| formula | space group | case | experimental value | theory | remark | result |
|---|---|---|---|---|---|---|
| rhombohedral BiFeO3 | R3c | - | volume = 12.48 Å³/atom (diffraction) | r2SCAN meta-GGA | not the ground state; doubtful | volume 12.7 Å³ per atom |
| ordered In0.6Ga0.4As0.6Sb0.4 | Cm | Vac_Sb^{0} (next to 4 In), relative to the pure elements, supercell of 30 atoms | - | WC | doubtful: it includes the strain energy of another functional's geometry | formation energy 1.51 eV |
| olivine-type lithium manganese arsenate | - | - | - | HSE06 hybrid DFT | not the ground state | largest spin moment on one atom 4.614 μB |
| Ag | Fm-3m | (001) surface, 16.2 Å film | - | DFT (PBEsol) | - | mean distance to the nearest neighbour 2.850 Å; distance between the film's outermost nuclei 14.11 Å; shortest distance between two atoms 2.835 Å |
| Al3InN4 | Pm-3m | - | - | DFT (PBEsol) | - | density 5.444 g/cm³; mean distance to the nearest neighbour 2.125 Å; lattice constant a 4.251 Å; mean distance from Al to its 6 nearest neighbours 2.125 Å; mean distance from In to its 6 nearest neighbours 2.125 Å |
| LaRhSi3 | I4mm | (100) surface, 6.4 Å thick film | - | optB88-vdW | doubtful | density of states within about 0.2 eV of the Fermi level 0.422 states/eV per atom |
| β-silicon nitride | - | (0001) surface, 4.4 Å thick film | - | DFT (PBEsol) | - | ionization potential 5.88 eV |
| ordered Si0.5Ge0.5 | P-6m2 | (0001) surface, H-passivated thin film, t = 12.9 Å | - | HSE06@PBE | - | ionization potential 4.64 eV |
| Ge5C | I-4m2 | Vac_Ge^{0} (site 2 of 3), Ge-rich limit, 30-atom supercell | - | SevenNet-l3i5 (machine-learned potential) | - | formation energy 0.44 eV |
| HFeSe2 | Pnnm | (010) surface, 8.9 Å thick film | - | DFT-LDA | doubtful | net magnetic moment 0.28 μB per atom |
| NiSnSb2 | R3m | (11-20) surface, 4.2 Å thick film | - | DFT (PBEsol) | - | density of states within about 0.2 eV of the Fermi level 0.926 states/eV per atom |
| Ga2AlAs2Sb | Pmn21 | - | - | DFT (PBEsol) | without LO-TO splitting | highest zone-center phonon frequency 356 cm⁻¹ |
| HfMoCN | P3m1 | - | - | DFT-LDA | doubtful: it includes the strain energy of another functional's geometry | formation energy -0.98 eV per atom |
| ReAg2Cl6 | R-3 | Vac_Re^{0}, relative to the pure elements, supercell of 36 atoms | - | rev-vdW-DF2 | - | formation energy 1.67 eV |
| ordered Ni2Ge0.5Si0.5 | Pmn21 | (100) surface, 5.6 Å thick film | - | DFT (PBEsol) | - | work function 4.91 eV |
| TiPtSe2STe | - | 2D slab | - | DFT (PBEsol) | - | mean distance to the nearest neighbour 2.439 Å; height between the outermost atoms 3.315 Å; lattice constant a 3.571 Å; lattice constant b 5.989 Å; mean distance from Se to its 3 nearest neighbours 2.530 Å; mean distance from S to its 3 nearest neighbours 2.384 Å |
| ordered Sn0.125Ge0.875Se | Cm | Cl_Se (site 6 of 6), site fraction 1/16 | - | PET-OMat-S (machine-learned potential) | doubtful: it includes the strain energy of another functional's geometry | substitution energy -0.30 eV |
| ZrPtS2Se2 | - | Cl_Se (next to 1 Pt and 2 Zr) in a sheet, doped with 12.5% chlorine | - | DFT (PBEsol) | doubtful | work function 5.87 eV |
| CdZn5Te6 | P1 | Vac_Te^{0} (site 3 of 6), relative to the pure elements, supercell of 24 atoms | - | PET-MAD-S 1.6+D3(BJ) (machine-learned potential) | - | formation energy 3.70 eV |
| Nb2CP | P63/mmc | neutral Nb vacancy, 32-atom cell, from the pure elements | - | DFT-LDA | doubtful: it includes the strain energy of another functional's geometry | formation energy 4.31 eV |
| ordered In0.5Ga0.25Al0.25As | Pmm2 | - | - | HSE06 hybrid DFT | - | theoretical band gap 1.13 eV |
| L12 MnPt3 | - | (111) surface, 4.5 Å thick film | - | revPBE | - | net magnetic moment 1.16 μB per atom |
| CuAu-type NaBi | - | - | - | DFT (PBE) | - | density of states within about 0.4 eV of the Fermi level 0.395 states/eV per atom |
| LiPt | P-6m2 | (11-20) surface, 6.9 Å thick film | - | DFT (PBE) | - | density of states within about 0.2 eV of the Fermi level 0.506 states/eV per atom |
| TiSnO4 | Cmmm | (010) surface, 10.1 Å thick film | - | DFT (PBE) | - | electron affinity 5.60 eV |
| Ti3MoSi2C6 | C2 | (100) surface, 4.8 Å thick film | - | r2SCAN meta-GGA | - | work function 4.25 eV |
| Ti2PtNiGe2 | R3m | - | - | DFT (PBEsol) | - | formation energy -0.80 eV per atom |
| 2H-silicon carbide | - | Li_i^{0}, Si-rich limit, 36-atom supercell | - | PET-OMat-S (machine-learned potential) | - | formation energy 1.56 eV |
| zinc | - | (10-10) slab, ~11 Å thick | - | MS2 | - | work function 4.40 eV |
| zirconium diboride | Cmmm | - | - | rev-vdW-DF2 | - | theoretical band gap 0.00 eV |
| ReFe3 | P63/mmc | Cd_Re, doped with 16.7% cadmium | - | DFT (PBEsol) | - | density of states within about 0.4 eV of the Fermi level 1.200 states/eV per atom; spin polarisation near the Fermi level -9.02 %; net spin moment of the cell 6.765 μB; largest spin moment on one atom 0.687 μB |
| BaMg2Al2 | Cm | Ga_Al (next to 3 Al and 3 Mg), site fraction 1/12 | - | DFT (PBE) | - | density of states within about 0.4 eV of the Fermi level 0.554 states/eV per atom |